{"formula": "Bi2Sb2Se3STe2", "sg": "Pm", "case": "sheet, 2 layers", "xc": "PBE+D3", "calculated band gap E_g [eV]": 0.6}
{"formula": "matlockite-type BaHCl", "case": "(100) surface plane, slab thickness = 6.6 Å", "xc": "HSE06 hybrid DFT", "calculated band gap E_g [eV]": 4.2}
{"formula": "Ag₃NbTeS₃", "sg": "R3m, rhombohedral", "xc": "DFT (PBEsol)", "calculated band gap E_g [eV]": 1.4}
{"formula": "Mg₂CdSe₂S", "sg": "Cmc2₁, orthorhombic", "xc": "GLLB-SC", "calculated band gap E_g [eV]": 4.0}
{"formula": "CdSnIBr₃", "sg": "Cm, monoclinic", "xc": "HSE06@PBE", "calculated band gap E_g [eV]": 2.8}
{"formula": "alpha-CdSO₄", "sg": "Pmn2₁, orthorhombic", "xc": "HSE06@PBE", "calculated band gap E_g [eV]": 4.9}
{"formula": "1T-SnSe₂", "sg": "P3̄m1, trigonal", "case": "2D sheet, thickness of 2 layers", "measured": "bulk SnSe2 (CdI2 type, P-3m1): band gap = 1.03 eV (single crystal, 77 K, indirect, forbidden transitions, phonon energy ignored, optical absorption edge)", "xc": "RPBE+D3", "calculated band gap E_g [eV]": 0.7}
{"formula": "ordered InSe₀.₅S₀.₅", "sg": "P3m1, trigonal", "xc": "PBEsol+D3(BJ)", "calculated band gap E_g [eV]": 0.4}
{"formula": "PrH3O3", "sg": "P63/m", "case": "(0001) surface, 7.5 Å film", "xc": "DFT (PBE)", "calculated band gap E_g [eV]": 0.0}
{"formula": "KLuS₂", "sg": "R3̄m, rhombohedral", "case": "(112̄0) surface plane, slab thickness = 8.0 Å", "measured": "KLuS2 (R-3m): optical gap = 4.03 eV (at room temperature, by photoluminescence excitation, on Eu-doped single-crystalline platelets)", "xc": "DFT (PBE)", "calculated band gap E_g [eV]": 2.6}
{"formula": "γ-TaNO", "measured": "band gap = 2.03 eV (powder, optical)", "xc": "PBE0@PBE", "calculated band gap E_g [eV]": 4.2}
{"formula": "TiPd₂PtSi₃Ge", "sg": "Pm, monoclinic", "xc": "DFT (PBEsol)", "calculated band gap E_g [eV]": 0.0}
{"formula": "ordered In₀.₇₅Al₀.₂₅As", "sg": "Cm, monoclinic", "case": "(010) surface plane, slab thickness = 8.4 Å", "xc": "DFT-LDA", "calculated band gap E_g [eV]": 1.1}
{"formula": "LiS", "sg": "P6̄2m, hexagonal", "xc": "DFT (PBEsol)", "calculated band gap E_g [eV]": 0.0}
{"formula": "ScSbSe₂Te", "sg": "R3m, rhombohedral", "case": "2D sheet, 1-layer-thick film", "xc": "LDA (VWN)", "calculated band gap E_g [eV]": 1.1}
{"formula": "Mg₄AsCl₅", "sg": "P6̄2m, hexagonal", "xc": "HSE06 hybrid DFT", "calculated band gap E_g [eV]": 3.6}